Crystal & Symmetry & Case & experimental value & Functional & Remark & Result \\
\hline
Zr₃C & Immm & - & - & DFT-HSE06 & without LO-TO splitting & highest zone-center phonon 593 cm-1 \\
Ta₂VC₂ & R3̄m & - & - & DFT (LDA) & - & volume 11.5 Å³/atom \\
boron monoselenide (BSe) & R3̄m & - & - & PBEsol+D3 & - & volume 15.6 Å³/atom \\
CsRhTe₂ & R3̄m & - & - & DFT-PBEsol & - & bulk modulus 46 GPa \\
LiYNiSi & F4̄3m & - & - & DFT (LDA) & - & bulk modulus 113 GPa \\
Rh₇Pt & Fm3̄m & - & - & DFT-PBEsol & - & resistivity at 300 K 5.5 μΩ cm \\
Sc₆Au₄AlIn & I4/mmm & - & - & r2SCAN+rVV10 & - & density of states within about 0.4 eV of the Fermi level 0.640 states/eV per atom \\
KMgPCl6 & P312 & - & - & DFT-PBEsol & - & electron effective mass 1.58 m_e \\
LaO₂ & P1̄ & - & - & DFT-PBEsol & - & calculated band gap 0.00 eV \\
GeSi₃C₃Sn & R3m & - & - & DFT-PBEsol & without LO-TO splitting & highest zone-center phonon 816 cm-1 \\
KSnAs & R3m & - & - & DFT-PBEsol & - & formation energy -0.38 eV/atom \\
Ca₄MgCdPd₄ & C2/m & - & - & DFT-r2SCAN & - & mean distance from Mg to its 4 nearest neighbours 2.666 Å; mean distance from Cd to its 4 nearest neighbours 2.744 Å \\
Nb4N5 & I4/m & -0.8% biaxial strain in the (001) plane & unstrained Nb4N5 (I4/m): volume = 11.28 Å³/atom (diffraction) & PET-MAD-S 1.6 (machine-learned potential) & - & volume 11.1 Å³/atom \\
Ca4AsP11 & P1 & +2% biaxial strain in the (100) plane, other dimensions held & - & MACE-MPA-0 (machine-learned potential) & - & energy relative to the unstrained cell 5.343 meV/atom; mean in-plane stress, positive in tension 1.805 GPa \\
CdPb₂S₃ & Immm & - & - & DFT-r2SCAN & - & longest distance from S to its first shell of neighbours 3.058 Å \\
Ti₃WAl₂ & P3̄m1 & - & - & EAM (force field) & - & lowest optical phonon at the zone centre (negative if imaginary) 108.3 cm⁻¹ \\